B3LYP gives Na2HgO2 (I4/mmm) (-1.5% uniaxial strain along [100]) a calculated lowest direct bandgap of 3.384 eV.
HSE06 gives MgAl2O4 spinel (Fd-3m) (+2.4% uniaxial strain along [111]) a calculated lowest direct bandgap of 6.942 eV.
r2SCANh predicts that BaB$_{2}$TiO$_{6}$ (#148) (constrained to the BaB$_{2}$HfO$_{6}$ lattice) has a calculated lowest direct bandgap of 3.528 eV.
HSE06 gives CsRbKP (#216) a calculated lowest direct bandgap of 1.812 eV.
r2SCAN+rVV10 predicts that Cd$_{3}$Hg$_{2}$SeTe$_{4}$ (#119) has a calculated lowest direct bandgap of 0.380 eV.
HSE06 gives PbHfO$_{3}$ (lead hafnium oxide) (#11) a calculated lowest direct bandgap of 3.764 eV. In the lab, PbHfO3 (perovskite, Pbam) shows a band gap of 3.4 eV (optical measurement).
HSE06 gives ordered InAs$_{0.25}$Sb$_{0.75}$ (#25) ((001) biaxial strain, ε = -1%) a calculated lowest direct bandgap of 0.222 eV, a strain energy of 1.514 meV/atom and an average in-plane normal stress (+ tensile, − compressive) of -0.732 GPa.
TASK gives Rb$_{3}$NaAuICl$_{2}$ (#6) ([100], [010] shear strain component = +1.5%) a calculated lowest direct bandgap of 5.258 eV.
HSE06 predicts that LaAlPAs (#9) (constrained to the InAlPAs lattice) has a calculated lowest direct bandgap of 1.222 eV.
HSE06 gives KCu2SbSe4 (I-42m) (remark: doubtful) a calculated lowest direct bandgap of 1.660 eV.
HISS predicts that CdZnO2 (C222) has a calculated lowest direct bandgap of 2.283 eV.
r2SCANh predicts that MgZn$_{3}$Se$_{3}$Te (#160) has a calculated lowest direct bandgap of 1.786 eV.
HISS predicts that MnAlGe (manganese aluminum germanide) (#107) has a calculated lowest direct bandgap of 2.532 eV.
vdW-DF-C09 predicts that RbAgO$_{2}$ (#47) has a calculated lowest direct bandgap of 0.964 eV.
mBEEF gives C$_{6}$H$_{4}$ClNO$_{2}$ (#1) (at 1 GPa) a calculated lowest direct bandgap of 3.655 eV.
M08-HX gives CsCa$_{4}$As$_{3}$ (#123) a calculated lowest direct bandgap of 3.323 eV.